First-principles data

PBEsol run on ZrWC2 in P4/mmm, #123 finished: formation energy = -0.4 eV per atom
B3PW91 run on ordered PbS0.5Se0.5 in Pmmn, #59 finished: computed band gap = 1.4 eV [observed: PbS0.5Se0.5 (alloy, Fm-3m): band gap = 0.33 eV (300 K)]
PBEsol run on Mg3ZnO4 in Pmm2, -1.5% biaxial strain in the (010) plane finished: longest distance from O to its first shell of neighbours = 2.140 Å, strain normal to the (010) plane = 1.158 %
r²SCAN run on ordered InP0.25As0.5Sb0.25 in Pm, #6 (remark: doubtful: it includes the strain energy of another functional's geometry) finished: energy relative to the Pmm2 order = 4.396 meV/atom
PBE run on YFeAl in Amm2, #38 finished: largest spin moment on one atom = 2.040 μB
WC run on LaAu in Cmcm, #63, P = 0.5 GPa (remark: without LO-TO splitting) finished: highest zone-center phonon frequency = 136 cm⁻¹
MACE-MPA-0 (machine-learned potential) run on ordered PbZr0.5Ti0.5O3 in P4/mmm, #123 (remark: without LO-TO splitting) finished: highest zone-center phonon frequency = 749 cm⁻¹
r2SCAN+rVV10 run on Hf2MoRu3Si3 in Amm2 finished: density of states within about 0.2 eV of the Fermi level = 0.558 states/eV per atom